Calculated properties

1T-molybdenum(IV) sulfide in #164 by r2SCAN+rVV10 → volume 18 Å3/atom [experiment: MoS2 (R3m): volume 17.73 Å³/atom (diffraction)]
copper gallium oxide (Cu3GaO3) in #2 by r²SCAN → volume 11 Å3/atom
scandium gallium nitride (Sc2GaN3) in #44 by r²SCAN → enthalpy of formation -1.5 eV/atom
titanium gallium boride (Ti4GaB6) in #65 by r²SCAN → volume 10 Å3/atom
platinum zirconium iridium sulfide (PtZrIrS5) in #2 by r2SCAN+rVV10 → theoretical E_gap 0.7 eV
MnAlO2(BO3) in #14 by r2SCAN+U → largest atom-resolved magnetic moment 2.57 Bohr magnetons, saturation magnetization 0.52 T, lowest energy among non-FM spin configurations, referenced to FM 2 meV per magnetic atom
BiFeO3 in Pc by r2SCAN+U → total magnetic moment per atom 0.0 μB per atom [experiment: BiFeO3 (perovskite): saturation moment per atom 0.01 μB (in a saturating field, 5 K, weak ferromagnetism of canted antiferromagnet, epitaxial film, SQUID magnetometry)]
calcium boride (Ca7B2) in #164 by r²SCAN → volume 30 Å3/atom
lanthanum nickel manganese oxide in #5 by r2SCAN+U → largest atom-resolved magnetic moment 2.61 Bohr magnetons, saturation magnetization 0.00 T, lowest energy among non-FM spin configurations, referenced to FM -34 meV per magnetic atom [experiment: La2NiMnO6 (P21/c): saturation moment per atom 0.42 μB (polycrystal, magnetization at 5 K); La2NiMnO6 (double perovskite): ordered moment 3 μB (ceramic, for Mn, neutron diffraction)]
BaCdOS in #119 by HSE → theoretical direct gap Eg^dir 2.73 eV
Be4As2S in #119 by diffusion Monte Carlo on cohesion (with LDA's fixed nodes, against r2SCAN+rVV10) → DMC correction to the cohesive energy -0.37 eV/atom
HfSb in P213, (110) surface by GGA-PBEsol → work function 4.5 eV